Compound & Symmetry & Theory & Volume [Å³/atom] & experiment \\
\hline
ScAuPtZn & F-43m & LAK & 17.5 & - \\
tetragonal aluminum tetraoxycarbide & I-4 & DFT-LDA & 11.5 & Al4CO4 (Cmc21): volume 12.46 Å³/atom (diffraction) \\
SrPb2SiCl2 & Immm & rVV10 & 31.3 & - \\
orthorhombic SrAu2AgGe & Imm2 & r2SCAN+SOC & 22.0 & - \\